Calculated properties

ZrTaGe2 (Pmmm) was studied in DFT (PBE), where its DOS near E$_F$ (about ±0.4 eV) equals 0.496 states/eV per atom. Within PET-OMat-S+D3(BJ) (machine-learned potential), AsI$_2$S$_2$Sb (P2$_1$/m, no. 11) (superlattice with 2/2 periodicity) is found to have a formation enthalpy of -0.4 eV/atom. the Pd-Rh compound PdRh (Pmmn, no. 59) (superlattice with 2/2 periodicity) was studied in PET-OMAD-S (machine-learned potential), where its V/N equals 14 Å³/atom. An ultrathin sheet of gallium(II) selenide was studied in hybrid DFT (HSE06), where its E$_{vac}$ − E$_{VBM}$ equals 6.3 eV. Within HSE06@PBE, a sheet of BiSbSeTe2 is found to have a calculated minimum direct band gap of 1.346 eV. wurtzite gallium(III) phosphide was studied in DFT (LDA), where its electron effective mass m* equals 0.17 m0. In experiments on GaP (F-43m), the electron mass is 0.254 m_e. Al$_2$AsP (P3m1, no. 156) (superlattice with 3/3 periodicity) was studied in DFT (PBEsol), where its formation enthalpy equals -0.5 eV/atom. Within DFT (PBE), Br$_2$ClCsSn (P4/mmm, no. 123) is found to have a calculated E$_g$ of 0.7 eV. Experimentally, Br2ClCsSn (alloy, Pm-3m) has a band gap of 2.1 eV (diffuse reflectance). Within DFT (PBE), Zr$_2$TaTiSi$_4$ (zirconium tantalum titanium silicide) (Pm, no. 6) (superlattice with 2/2 periodicity) is found to have a mean Ti–neighbor distance (7 nearest neighbors) of 2.655 Å and a mean Ta–neighbor distance (7 nearest neighbors) of 2.685 Å. Within PW91, KNaLi2Cl2I2 (R3m) (1 + 1 superlattice) is found to have a directional harmonic mean hole mass ⟨1/m$_h$*⟩⁻¹ of 0.817 m0. An ultrathin sheet of Bi$_2$SeTe$_2$ (double layer, interlayer rotation 180°, Te–Te eclipsed across the interface) was studied in PBE+D3(BJ), where its CBM depth below vacuum equals 4.5 eV. Within DFT (PBE), an ultrathin sheet of platinum ditelluride (parallel bilayer, Te-on-Te stacking) is found to have a calculated minimum direct band gap of 0.545 eV. An ultrathin sheet of hafnium(IV) telluride (untwisted bilayer, Te over a subsurface Te site of the other layer) was studied in PBE+D3(BJ), where its WF equals 4.7 eV. Within DFT (LDA), Ru4Ir2CoNi (Pmmn) (2 + 2 superlattice) is found to have a DOS near E$_F$ (about ±0.4 eV) of 1.308 states/eV per atom. MoWN2 (P-3m1) (1 + 1 superlattice) was studied in AM05, where its DOS near E$_F$ (about ±0.4 eV) equals 0.460 states/eV per atom. TiTaWVC2 (Pm) (2 + 2 superlattice) was studied in DFT (PBE), where its formation enthalpy equals -0.5 eV/atom. CsRbSnCl6 (R-3m) (2 + 2 superlattice) was studied in DFT (PBE) (remark: doubtful), where its directional harmonic mean hole mass ⟨1/m$_h$*⟩⁻¹ equals 1.970 m0. MnPb$_2$Se$_2$Te (P3m1, no. 156) was studied in DFT (PBEsol), where its unit cell dimension a equals 4.190 Å, its lattice parameter c equals 10.48 Å, its density equals 7.866 g/cm3, its average nearest-neighbour interatomic distance equals 2.900 Å and its mean Mn–neighbor distance (6 nearest neighbors) equals 2.813 Å. Within DFT (PBEsol), F$_2$NbO$_4$Ta (Pmmm, no. 47) (superlattice with 3/3 periodicity) (remark: doubtful) is found to have a directional harmonic mean hole mass ⟨1/m$_h$*⟩⁻¹ of 1.732 m0. AsCaCdH (P4/mmm, no. 123) (superlattice with 1/1 periodicity) was studied in DFT (PBE), where its DOS near E$_F$ (about ±0.4 eV) equals 0.110 states/eV per atom. Within PBE+D3(BJ), an ultrathin sheet of HfSTe (bilayer, 180° twist, S on top of Hf) is found to have a unit cell dimension a of 3.748 Å, an average nearest-neighbour interatomic distance of 2.653 Å, an out-of-plane distance between the outermost atoms of 9.556 Å and a center-to-center interlayer distance of 6.324 Å. Zn3S2Se (R3) was studied in DFT (PBE) (remark: doubtful: it includes the strain energy of another functional's geometry), where its formation enthalpy equals -0.8 eV/atom. AsGa$_2$In$_2$Sb$_3$ (Cm, no. 8) (superlattice with 1/1 periodicity) was studied in MACE-MPA-0+D3(BJ) (machine-learned potential), where its V/N equals 30 Å³/atom. CuNi (P4/mmm) (3 + 3 superlattice) was studied in DFT (PBE), where its density equals 8.899 g/cm3, its average nearest-neighbour interatomic distance equals 2.498 Å, its unit cell dimension a equals 2.526 Å, its lattice parameter c equals 10.72 Å, its mean Ni–neighbor distance (12 nearest neighbors) equals 2.504 Å and its mean Cu–neighbor distance (12 nearest neighbors) equals 2.550 Å.